DFT results

LDA gives orthorhombic B1 Fe1 Pt1 (Fmmm, no. 69) (remark: doubtful: it includes the strain energy of another functional's geometry) a formation energy per atom of 0.0 eV/atom.
WC gives monoclinic indium monosulfide (C2/m, no. 12) an average electron effective mass of 0.26 m_e. As measured, InS (orthorhombic, Pnnm) has an electron mass of 0.4 m_e.
GGA-PBEsol gives alpha-molybdenum disilicide (I4/mmm, no. 139) (at a pressure of 16 GPa) an atomic volume of 12 Å³/atom. Measurements on MoSi2 (I4/mmm) at ambient pressure find a volume of 13.42 Å³/atom (diffraction).
r²SCAN gives orthorhombic C1 N2 Ta1 V2 (Amm2, no. 38) (-2.4% equibiaxial strain in (001)) a lattice parameter a of 2.663 Å, a b-axis length of 8.344 Å, a c lattice constant of 4.988 Å, a theoretical density of 9.675 g/cc, a mean nearest-neighbour distance of 2.086 Å and a shortest Ta nearest-neighbour distance of 2.140 Å.
GGA-PBE predicts that In3ScO6 (R3) (-3% biaxial strain in the (0001) plane) has a lattice parameter a of 5.358 Å, a c lattice constant of 15.17 Å, a theoretical density of 6.414 g/cc, a mean nearest-neighbour distance of 2.098 Å, a shortest Sc nearest-neighbour distance of 2.059 Å and a maximum distance from Sc to its first-shell neighbors of 2.199 Å.
AM05 gives trigonal Mo1 N2 Ta1 (P-3m1, no. 164) an atomic volume of 10 Å³/atom.
r²SCAN predicts that tetragonal Ge5 Si4 Sn1 (I-4, no. 82) (uniaxial ε_[001] = +1%, ε_⊥ = 0) has a direction-averaged hole mass m_h (harmonic mean) of 0.141 m_e, an energy relative to the unstrained structure of 0.837 meV/atom and a uniaxial normal stress (compression negative) of 1.340 GPa.
GGA-PBEsol predicts that thortveitite-type magnesium pyroarsenate (C2/m, no. 12) has a one-third of the trace of the high-frequency dielectric tensor of 3.250 and a n_avg (long-wavelength limit, mean over directions) of 1.803.
MACE-MPA-0 (machine-learned potential) gives WTiO4 (Cmmm) (+1% uniaxial strain along [001], other dimensions held) (remark: doubtful: it relaxed to a cell whose proportions differ from the given one's by over 8%) an energy relative to the unstrained structure of 1.203 meV/atom and a uniaxial normal stress (compression negative) of 3.312 GPa.
GGA-PBE predicts that monoclinic N7 Nb2 Ti5 (C2/m, no. 12) has a lattice parameter a of 10.10 Å, a b-axis length of 3.036 Å, a c lattice constant of 9.124 Å, a theoretical density of 6.241 g/cc, a mean nearest-neighbour distance of 2.119 Å and a cell angle beta (conventional cell) of 95.70 °.
GGA-PBEsol predicts that orthorhombic Si8 Ti7 Zr1 (Amm2, no. 38) (-1.6% equibiaxial strain in (100)) has an electronic DOS in a window of about ±0.4 eV centered on the Fermi energy of 0.587 states/eV per atom, an energy relative to the unstrained structure of 4.779 meV/atom and an average in-plane normal stress (+ tensile, − compressive) of -3.236 GPa.
GGA-PBEsol gives rhombohedral C2 La1 Nb1 (R-3m, no. 166) (with the lattice vectors of YNbC2) a calculated E_gap of 0.0 eV.